With r2SCAN+U, we obtain for RbLiNpO3 (space group Cmcm) a mean atoms-in-molecules (AIM) charge on Rb of 0.84 e, a mean atoms-in-molecules (AIM) charge on Li of 0.87 e, a mean atoms-in-molecules (AIM) charge on Np of 2.41 e and a mean atoms-in-molecules (AIM) charge on O of -1.38 e. Calculations on Fr5PaO5 (space group C2/m) with r2SCAN+rVV10 yield a mean Bader basin volume V_Bader of Fr of 37.6 Å³, a mean Bader basin volume V_Bader of Pa of 17.5 Å³ and a mean Bader basin volume V_Bader of O of 16.9 Å³. With r²SCAN, we obtain for HfPt5Au2 (space group I4/mmm) an ε_2 at 3 eV excluding the intraband (Drude) term of 15 and an ε_2 at 5 eV excluding the intraband (Drude) term of 9.1. With r²SCAN, we obtain for Hf3TiP4 (space group P3m1) a Hf 5d PDOS at E_F (states/eV/Hf atom) of 0.43, a Ti 3d PDOS at E_F (states/eV/Ti atom) of 0.79 and a P 3p PDOS at E_F (states/eV/P atom) of 0.048. With r2SCAN+U+rVV10 shifted to the HSE06 gap, we obtain for cesium cobalt trichloride (space group P6_3/mmc) a n(E ⊥ c) at 589 nm of 1.77 and a refractive index n_c at 589 nm of 1.80. Measurements on it find a refractive index of 1.696 (at 589 nm, in the basal plane, grain immersion in white light) and a refractive index of 1.772 (at 589 nm, along c, grain immersion in white light). Calculations on TlYTe2O8 (space group C2/c) with r²SCAN yield a V/N of 13.3 Å³/atom. With r2SCAN+rVV10, we obtain for CmBr2Cl (space group Pm) a total magnetic moment of 0.00 μB per formula unit. With r²SCAN, we obtain for V3MoS6 (space group P6322) a maximum integrated spin magnetization within an atomic sphere of 0.69 μB and a min E(other magnetic orders) − min E(altermagnetic orders) of -17 meV per magnetic atom. With r2SCAN+rVV10, we obtain for Sn2GeS4 (space group P2_1/c) a calculated direct band gap of 1.83 eV and a calculated fundamental gap including spin–orbit effects of 1.66 eV. With r²SCAN, we obtain for Hf3IrZn2 (space group P-3m1) a shear modulus of elasticity of 32.6 GPa, a Young's modulus (Y) of 91.4 GPa, a Poisson's ratio σ of 0.40, a mass density of 13.5 g/cm³, a bulk modulus under hydrostatic loading of 153 GPa and a universal anisotropy index A^U of 5.4. Calculations on CsKMg2P2 (space group P4mm) with r2SCAN + SOC yield a valence-band spin splitting of 0.00 meV, a conduction-electron spin splitting of 0.00 meV and a conduction-band spin-splitting coefficient α of 0.09 eV Å. Calculations on K2Co(NO2)2Cl2 (space group P-1) with r2SCAN+U yield an electron effective mass m* of 20.00 m₀. Calculations on BaMgAg2In2 (space group P-3m1) with r²SCAN yield a V/N of 26.6 Å³/atom. With r²SCAN, we obtain for WC-type molybdenum phosphide a V/N of 14.4 Å³/atom. As measured, MoP (P-6m2) has a volume of 14.35 Å³/atom (diffraction). With r²SCAN, we obtain for KCoMnS3 (space group P2_1/m) a hull distance of 48 meV/atom, an E_coh of 3.88 eV/atom and a mass density of 3.08 g/cm³. Calculations on SrPaBr6 (space group C2/c) with r2SCAN+rVV10 yield a first-neighbor distance r(Pa–Br) of 2.80 Å and a first-neighbor distance r(Sr–Br) of 3.03 Å.